Simulation summary

We ran PET-OMAD-S+D3(BJ) (machine-learned potential) on Al1 B5 N3 P3 in Cm ((001) biaxial strain, ε = -0.8%) and found that its volume is 12 Å³/atom.
We ran PET-OMAD-S (machine-learned potential) on Hf1 O4 Si1 in Cmmm and found that its volume is 10 Å³/atom. Experiment gives Hf1 O4 Si1 (I41/amd) a volume of 10.73 Å³/atom (diffraction).